Simulation summary

[DFT-PBEsol] YbAlB4 (space group Pbam): formation energy = -0.48 eV/atom
[DFT (r2SCAN)] orthorhombic Fe5Ni6Si (space group Pmmm, orthorhombic): formation energy = -0.17 eV/atom
[r2SCAN+rVV10] rhombohedral Bi8Te9 (space group R-3m, rhombohedral): formation energy = -0.24 eV/atom; vs experimental value: formation enthalpy = -286.9 kJ/mol (powder, 298 K, EMF of concentration cells)
[DFT (r2SCAN)] hexagonal Ti2CdN (space group P6_3/mmc, hexagonal): formation energy = -1.11 eV/atom